First-principles data

Task: estimate the HSE06 result for tetragonal RhHf (space group P4/mmm) (remark: doubtful: it includes the strain energy of another functional's geometry).
Answer: ΔH_f -1.02 eV/atom
Experiment gives RhHf (Pm-3m) a formation enthalpy of -191.6 kJ/mol (experimental value quoted from Topor and Kleppa).

Task: estimate the rev-vdW-DF2 result for Zr4S2Se5Te (space group P3m1).
Answer: ΔH_f -1.39 eV/atom

Q: What does PBEsol give for monoclinic In₄Al₂La₃ (space group C2/m)?
A: The ΔH_f is -0.51 eV/atom.

Task: estimate the LDA result for Pb3Hg2S4Se (space group I-4m2) (remark: doubtful: it includes the strain energy of another functional's geometry).
Answer: ΔH_f -0.25 eV/atom

Task: estimate the rev-vdW-DF2 result for SrCu2SiTe4 (space group I222) (remark: doubtful: it includes the strain energy of another functional's geometry).
Answer: ΔH_f -0.38 eV/atom

Task: estimate the GAM result for cubic Al₂AgNi (space group Fm-3m).
Answer: ΔH_f -0.19 eV/atom

Task: estimate the r2SCAN result for monoclinic SnSc₄GeSe₂ (space group P2/m).
Answer: ΔH_f -1.32 eV/atom

Q: What does BEEF-vdW give for monoclinic Ni₈Co₄Fe (space group C2/m) (remark: doubtful: it includes the strain energy of another functional's geometry)?
A: The ΔH_f is 0.01 eV/atom.

Q: What does PBEsol give for cubic MgCsF₃ (space group Pm-3m) (started as Pm-3m)?
A: The ΔH_f is -3.21 eV/atom.

Task: estimate the HSE06 result for orthorhombic SnZrCa₂O₆ (space group Pmm2) (remark: doubtful: it includes the strain energy of another functional's geometry).
Answer: ΔH_f -2.73 eV/atom

Task: estimate the PBEsol result for tetragonal AuRuMn₂Sb₂ (space group P-4m2).
Answer: ΔH_f 0.08 eV/atom

Task: estimate the PET-OMat-S (machine-learned potential) result for NbWCu2Rh2 (space group Imm2).
Answer: ΔH_f 0.04 eV/atom

Task: estimate the PBEsol result for orthorhombic Sn₃Fe₂Hf (space group Cmmm).
Answer: ΔH_f -0.06 eV/atom

Task: estimate the r2SCAN result for HgCdSeTe (space group P-4m2).
Answer: ΔH_f -0.42 eV/atom

Task: estimate the AM05 result for cubic RhKCs₂Cl₆ (space group Fm-3m) (remark: doubtful: it includes the strain energy of another functional's geometry).
Answer: ΔH_f -1.44 eV/atom

Task: estimate the PBEsol result for monoclinic CaO₄ (space group C2/c).
Answer: ΔH_f -1.08 eV/atom

Q: What does r2SCAN+D3(BJ) give for Nb2Pt3S6Se4 (space group P3m1)?
A: The ΔH_f is -0.71 eV/atom.

Task: estimate the HSE06 result for rhombohedral Al₅Mo (space group R32).
Answer: ΔH_f -0.27 eV/atom

Task: estimate the r2SCAN result for tetragonal NiCo₄Fe₄Re (space group P4mm) (remark: doubtful: it includes the strain energy of another functional's geometry).
Answer: ΔH_f -0.08 eV/atom

Q: What does r2SCAN give for triclinic GaBiAg₂Se₄ (space group P-1) (P-1 order)?
A: The ΔH_f is -0.39 eV/atom.

Q: What does HSE06 give for orthorhombic Hg₄SnSeTe₄ (space group Imm2)?
A: The ΔH_f is -0.22 eV/atom.

Task: estimate the r2SCAN result for orthorhombic PtIrSi₂ (space group Pmc2₁).
Answer: ΔH_f -0.78 eV/atom

Q: What does MS0 give for trigonal ZrP₂O₆F₂ (space group P-3m1) (remark: doubtful: it includes the strain energy of another functional's geometry)?
A: The ΔH_f is -2.88 eV/atom.

Task: estimate the SevenNet-l3i5 (machine-learned potential) result for triclinic Ga₂HgTe₂Se₂ (space group P1).
Answer: ΔH_f -0.40 eV/atom